Calculated properties

crystal  symmetry  theory  remark  computed E_g [eV]  experiment
orthorhombic InLiRb2As2  #72  HSE  -  1.45  -
rhombohedral Al3YGe3  #148  HSE  -  0.00  -
orthorhombic La2RbBr7  #65  HSE  -  4.26  -
CsMg3ZnP3  Pmm2  r²SCAN  -  1.67  -
rhombohedral Np3PtTl2O12  #166  r²SCAN  -  1.37  -
rocksalt ErSb  #225  HSE  4f levels left out  0.00  -
tetragonal Zn3MgS4  #121  GW (G₀W₀@r2SCAN)  -  4.10  Zn0.75Mg0.25S (alloy, P63mc): band gap = 3.95 eV (film, 300 K, optical transmission)
As2SO6  P21212  HSE  -  5.79  -
monoclinic Th2TlRb3Se6  #12  r2SCAN+rVV10  -  1.56  -
triclinic C14H24Br3CoN4  #2  HSE  -  2.45  -
triclinic VSc2Li3O6  #2  HSE  -  2.92  -
rhombohedral YLa3Sr3Te8  #166  r2SCAN+rVV10  -  0.00  -
orthorhombic Np3NaCs4O12  #71  HSE  -  2.78  -
trigonal Cu2CaCs3F9  #164  HSE  -  3.42  -
triclinic Mo2Na2O7  #2  HSE  -  5.26  -
triclinic GeVO5P  #2  r2SCAN+U  -  1.53  -
triclinic MoVEu2O6  #2  r2SCAN+U  -  0.00  -
monoclinic Ta3Te4Se2  #12  r2SCAN+rVV10  -  0.00  -
monoclinic Sr2GeAsP  #11  HSE  -  0.00  -
HfB2O5  P21/c  HSE  -  6.27  -
cubic TiCu3NaTe4  #215  HSE  -  1.94  -
orthorhombic AlScMnS4  #74  HSE  -  1.28  -
trigonal Co2RbCs3Br8  #164  HSE  -  4.24  -
orthorhombic InLiNa2Sb2  #72  HSE  -  0.45  -
monoclinic CaAgSe2O8  #12  HSE  -  2.06  -
orthorhombic GaTb3O6  #36  HSE  4f levels left out  5.33  -
CaInPuCl6  P-31c  HSE  -  3.19  -
orthorhombic MgY6La2  #58  r²SCAN  -  0.00  -
Ra2CdSb2  Ibam  r2SCAN+rVV10  -  0.80  -
orthorhombic SrSiO3  #33  HSE  -  6.06  -
triclinic Al2MgTe2Se2  #1  HSE  -  3.07  -
Dy3CuSiS7  P63  HSE  4f levels left out  2.72  -